Computed values

| Formula | Symmetry | System | Method | Remark | Result | observed |
|---|---|---|---|---|---|---|
| orthorhombic W4Ru2CoCu intermetallic | Amm2 | +1% strain applied along the [001] axis | DFT-r2SCAN | - | lattice constant a 2.740 Å; lattice constant b 5.379 Å; lattice constant c 15.39 Å; density 15.52 g/cm³; mean distance to the nearest neighbour 2.674 Å; shortest distance from Ru to its first shell of neighbours 2.690 Å | - |
| ZrSiTe | - | ultrathin sheet, uniaxial strain of +3% parallel to the shortest primitive vector | DFT-r2SCAN | - | uniaxial stress, positive in tension 5.123 N/m | - |
| CAuClSe | Cmcm | -1.5% biaxial strain in the (010) plane | TASK | - | mean electron mass 0.99 m_e | - |
| tetragonal calcium gallium telluride (CaGa2Te4) | P-42m | - | PET-MAD-S 1.6 (machine-learned potential) | - | shear modulus (Hill average) 4.12 GPa; Young's modulus (Hill average) 11.79 GPa; elastic constant C11 38.32 GPa; elastic constant C12 33.50 GPa; elastic constant C13 18.77 GPa; elastic constant C33 36.44 GPa | - |
| AuAl | P21/m | +0.5% uniaxial strain along [001] | HISS | - | theoretical band gap 0.00 eV | unstrained AuAl (monoclinic B31, P21/m): band gap = 0 eV (metallic, no gap) |
| tetragonal Fe2CoPt intermetallic | I4/mmm | - | DFT-PBEsol | - | net moment 1.78 μB/atom | - |
| rhombohedral ordered Hg0.4Zn0.6S0.8Te0.2 | R3m | - | DFT (LDA) | - | volume 22.1 Å³/atom | - |
| Ba2PbTe3 | P-3m1 | -1% biaxial strain in the (0001) plane | HLE16 | - | theoretical smallest direct gap 2.577 eV | - |
| tetragonal magnesium zinc oxide (Mg2ZnO3) | I4/mmm | biaxially strained by +1% in the (100) plane | rigid-ion Morse (force field) | - | energy relative to the unstrained cell 2.003 meV/atom; mean in-plane stress, positive in tension 3.402 GPa | - |
| monoclinic beryllium mercury zinc selenide (BeHgZn3Se5) | C2 | C2 ordering, 50% unlike pairs | DFT-PBEsol | doubtful: it relaxed to a cell whose proportions differ from the given one's by over 8% | energy of formation -0.58 eV/atom | - |
| tetragonal ordered MgZr0.5Ti0.5Pt2Bi2 | I-4 | - | WC | doubtful: it includes the strain energy of another functional's geometry | energy of formation -0.57 eV/atom | - |
| tetragonal calcium aluminum sulfide (CaAl2S4) | I4/m | - | DFT-HSE06 | - | theoretical smallest direct gap 4.613 eV | CaAl2S4 (Fddd): optical gap = 4.83 eV (at 13 K, by optical absorption, on a single crystal) |